Computed values

formula  symmetry  case  method  remark  result  observed
BaEuAg2Cu2Ge4  C222, no. 21  -  PBEsol  -  calculated band-gap energy 0.00 eV  -
MnPt4Fe5  P4/m  -  PBEsol  doubtful  net magnetization 1.88 μB/atom  -
Mg2HgZnS4  Cm  +3% biaxial strain in the (010) plane  HSE06  -  strong-absorption onset (α = 10 μm⁻¹) 3.522 eV; reflectivity at 589 nm 16.51 %; refractive index at 589 nm 2.369; Im(ñ) at 589 nm 0.011; refractive index at 193 nm 2.743; Im(ñ) at 193 nm 0.967  -
Ba2ReNiO6  Fm-3m, no. 225  on the lattice of Ba2UNiO6  r2SCAN  -  net magnetization 0.29 μB/atom  unstrained Ba2ReNiO6 (Fm-3m): saturation moment per atom = 0.1 μB
MgIn2ZrN4  Pmm2, no. 25  -  LAK  -  electron band mass 0.17 m_e  -
Ge6SnTe8  R-3  -  HSE06  -  calculated smallest direct gap 0.495 eV  -
TiIr  P4/mmm, no. 123  -  r²SCAN-L  -  enthalpy of formation -0.88 eV/atom  -
BeSiSb2  Aem2, no. 39  -  r2SCAN  -  electron band mass 0.25 m_e  -